- potassium platinum sulfide (K2PtS2) in Immm: r²SCAN+rVV10 average volume per atom 23.6 Å^3/atom [experimental value: volume 23.82 Å³/atom (diffraction)]
- titanium copper germanide (TiCuGe2) in P4/nmm: r2SCAN D_calc 7.17 g/cm^3, energy above the lowest-energy combination of other phases 22 meV atom⁻¹, cohesive energy 4.42 eV per atom, DOS(EF) 0.49 per eV per atom
- B1 thorium monoselenide: r2SCAN D_calc 9.84 g/cm^3, cohesive energy 5.95 eV per atom, DOS(EF) 0.72 per eV per atom [experimental value: density 10.2 g/cm³ (NaCl type, X-ray density, X-ray diffraction)]
- MoSe2 containing 10^20.7 Nb atoms/cm³, grown at 1100 °C and anion richness 0.8 (0 = anion-poor, 1 = anion-rich): VASP (PBEsol) log₁₀ of the valence-band hole concentration in cm⁻³ 20.70, acceptor energy level 0.0840 eV, log10 of the solubility limit in cm⁻³ 21.15, thermodynamic supersaturation -0.327 eV
- Li on framework Ga in siliceous CHA zeolite with 0 Ge: our DFT code (PBE-D4) binding energy of N2 34.2 kJ mol⁻¹, binding energy of CO2 51.6 kJ mol⁻¹, maximum free sphere diameter Df 3.2 Å
- WS2, doped with 10^20.7 cm⁻³ Nb, grown at 800 °C with anion share 0.8: our DFT code (r²SCAN) (remark: an upper limit) log10 of the compensating charge concentration in cm⁻³ 12
- MoP2 in Cmc21: r2SCAN magnetic moment 0.00 μB per atom
- YCuO3 in P63/mmc: r2SCAN formation energy -2.23 eV per atom
- thallium copper iridium chloride (Tl2CuIrCl6) in R3, element: Cu, temperature: 600, vacancies: 0: PET-MAD corrected by r²SCAN+rVV10, by classical dynamics log Cu tracer diffusivity (or upper bound) in the defect-free crystal at 600 K -4.86 log₁₀ of cm²/s, log10 partial ionic conductivity of copper at 600 K with no defects introduced (DFT-corrected force-field MD, value or upper bound) -0.68 S/cm, activation energy for Cu diffusion in the perfect crystal from MD with a DFT-corrected potential 0.15 eV
- cobalt nickel gallium germanide (CoNiGa2Ge) in P3m1: PBE average volume per atom 14.1 Å^3/atom
- SmLu2Pd2 in Cmmm: r2SCAN formation energy -0.74 eV per atom
- CaPtF6 (calcium hexafluoroplatinate) in R-3: HSE06 computed E_gap 4.96 eV